First-principles data

Experimentally, unstrained ZnAs (Pbca) has a band gap of 0.9 eV (diffuse reflectance). Calculations on CdSb-type ZnAs ([010] axis strained by -2.4%, remaining dimensions unchanged) with SOGGA yield a computed VBM–CBM gap of 0.21 eV. With HSE06, we obtain for Ti6Si2C [P-62m] an average volume per atom of 13.9 Å3/atom. Calculations on CaYC4 [Cmmm] (+3% uniaxial strain along [001]) with PBEsol yield a lowest zone-center optical phonon frequency (negative if imaginary) of 91.64 cm^-1. Calculations on hcp Ti (shear strain of +3.6% between the [0001] and [11-20] directions) with LDA yield an average DOS within approximately ±0.2 eV of the Fermi level of 1.252 states/eV per atom, an average Fermi velocity of 2.473 10⁵ m/s, a strain energy per atom of 2.537 meV/atom and a shear stress τ of 1.243 GPa. With PBEsol, we obtain for Be2Cd3STe4 [Imm2, No. 44] a formation energy from the elements of -0.42 eV per atom. Calculations on CaCdCu4O6 [Pmm2, No. 25] with r²SCAN (remark: without LO-TO splitting) yield a maximum zone-center phonon frequency (no LO-TO splitting) of 614 cm^-1. With r²SCAN+SOC, we obtain for Ag2HgGeSSe3 [Cm, No. 8] (remark: doubtful: it includes the strain energy of another functional's geometry) a formation energy from the elements of -0.27 eV per atom. Calculations on TlCdInI6 [P312, No. 149] with HSE06 yield a formation energy from the elements of -0.74 eV per atom.